formula & space group & method & result & experimental value \\
\hline
SrHI (strontium hydride iodide) & P4/nmm, no. 129 & r2SCAN+rVV10 & crystal density 4.61 g/cm³; energy above the lowest-energy combination of other phases -45 meV atom⁻¹; cohesion energy 3.30 eV/atom & density 4.43 g/cm³ (PbClF type, 298 K) \\
InGaN2 & P3m1 & HSE06 hybrid DFT & calculated bandgap energy 1.45 eV & In0.5Ga0.5N (alloy, wurtzite, P63mc): band gap 1.75 eV (film, 295 K, optical absorption) \\
In3I2Cl & Cmcm, no. 63 & r2SCAN+rVV10 & m_e* 0.33 m0 & - \\
Na3AuTe2 & Ibam & r2SCAN+rVV10 & bulk modulus B 21 GPa & - \\